Calculated properties

[LAK] vacancy-ordered double perovskite Rb2SnBr6 (Fm-3m), at 4 GPa: volume = 29.6 Å³/atom
[MACE-MPA-0+D3(BJ) (machine-learned potential)] ordered Ge0.5Si0.5S2 (I-4, #82), +1.2% strain applied along the [110] axis: volume = 22.4 Å³/atom
[GFN1-xTB (tight binding)] BN (P-6m2, #187), +1% strain applied along the [11-20] axis: volume = 9.3 Å³/atom; vs lab value: unstrained BN (F-43m): volume = 5.91 Å³/atom (diffraction)
[PET-OMat-S (machine-learned potential)] CrB4 (Pnnm, #58): volume = 7.4 Å³/atom; vs lab value: CrB4 (Immm): volume = 7.48 Å³/atom (293 K, diffraction)